First-principles data

PET-OMAD-S (machine-learned potential) predicts that cubic Al2 Co1 Rh1 in #225 (remark: without LO-TO splitting) has a highest phonon wavenumber at q = 0 (without LO–TO splitting) of 344 cm-1.

B3LYP+SOC gives orthorhombic ordered Mg0.5Hg0.5Te0.25Se0.75 in #42 a volume per atom of 30.6 A^3/atom.

PBEsol gives orthorhombic Au1 Cr1 O2 in #63 a polycrystalline transverse sound velocity of 2.319 km/s and a θ_D from elastic constants of 343.7 K.

r2SCAN gives ScGe in Cmcm a lattice parameter a of 4.009 Å, a length of lattice vector b of 10.09 Å, a cell length c of 3.770 Å, a crystal density of 5.124 g/cc and a mean nearest-neighbour distance of 2.687 Å. Experimentally, ScGe (Cmcm) has a = 4.007, b = 10.06, c = 3.762 Å (powder, diffraction, on the paper's own axes).

HSE06+D3 gives hexagonal Bi1 Br1 Se1 in #186 (+2.25% biaxial strain in the (0001) plane, other dimensions held) a lowest optical phonon frequency at Γ (imaginary shown as negative) of 14.97 cm-1.

r2SCAN predicts that tetragonal Ge1 Ni2 Pd1 Pt1 Si1 in #99 (-2.4% uniaxial strain along [110]) has a D(E) averaged from about 0.2 eV below to about 0.2 eV above E_F of 0.177 states/eV per atom, a total energy per atom referenced to zero strain of 6.029 meV per atom and a uniaxial normal stress (compression negative) of -6.288 GPa.

r2SCAN gives tetragonal ordered AgIn0.5Ga0.5Se2 in #121 (remark: without LO-TO splitting) a highest phonon wavenumber at q = 0 (without LO–TO splitting) of 249 cm-1.

PBEsol predicts that cubic F6 Tl2 V1 in #225 (+1.6% uniaxial strain along [111], other dimensions held) (remark: doubtful: the average over energy may be far from the value at the Fermi level itself, and can even change the other way) has a D(E) averaged from about 0.2 eV below to about 0.2 eV above E_F of 0.873 states/eV per atom.

PBEsol gives orthorhombic Ca3 F8 Mg1 in #71 (on the lattice of MgCd3F8) a theoretical band gap E_g of 6.82 eV.

PET-MAD-S 1.6+D3(BJ) (machine-learned potential) predicts that orthorhombic Cd3 S1 Se2 in #44 has an orientation-averaged phonon thermal conductivity at room temperature of 6.715 W/m·K and an orientation-averaged phonon thermal conductivity at room temperature for isotopically pure material of 6.929 W/m·K.

PBEsol predicts that rhombohedral Al3 Co4 La1 in #166 has a bulk modulus B_0 of 117 GPa.

PBEsol gives trigonal Al4 As3 In2 P3 in #156 a bulk modulus B_0 of 72 GPa.

r2SCAN gives Mo2VC2 in R-3m a ρλ along the c-axis of 16.29 10⁻¹⁶ Ω m².

r2SCAN gives monoclinic Ca4 O7 Se1 Sn2 in #6 a first-shell ⟨d⟩ at the O site of 2.337 Å.

r2SCAN gives chalcopyrite CdSnAs2 (-1% biaxial strain in the (100) plane) a total energy per atom referenced to zero strain of 1.288 meV per atom and a mean in-plane normal stress in the tension-positive convention of -0.733 GPa.

MACE-MPA-0 (machine-learned potential) gives tetragonal Al1 Cu1 Pt2 in #123 a volume per atom of 14.1 A^3/atom.

HSE06 gives tetragonal Al4 As1 O3 in #139 a theoretical band gap E_g of 0.00 eV.

r2SCAN gives LiSrCuF6 in P312 (+2.25% uniaxial strain along [1-100], other dimensions held) (remark: without LO-TO splitting) a highest phonon wavenumber at q = 0 (without LO–TO splitting) of 510 cm-1.

r2SCAN gives rhombohedral Al5 As3 N2 in #160 a formation energy per atom of -0.57 eV per atom.

BLYP predicts that YCu2In in Fm-3m (on the lattice of HfCu2In) has a D(E) averaged from about 0.2 eV below to about 0.2 eV above E_F of 0.335 states/eV per atom and an average Fermi velocity of 6.849 10⁵ m/s.

LAK predicts that tetragonal Be1 Os1 Si1 in #107 has a volume per atom of 11.4 A^3/atom.

PBEsol gives K2HOCl in P21/m a theoretical min. direct gap of 3.842 eV.

r2SCAN predicts that Mg2TiGeO6 in C2/m (on the lattice of Mg2SiGeO6) has a mean nearest-neighbour distance of 1.905 Å and a mean distance d_avg of the 6 nearest atoms from the Ti site of 1.917 Å.

optB86b-vdW gives rhombohedral Be2 Cd1 S5 Zn2 in #160 (+3% biaxial strain in the (11-20) plane) a theoretical min. direct gap of 1.688 eV.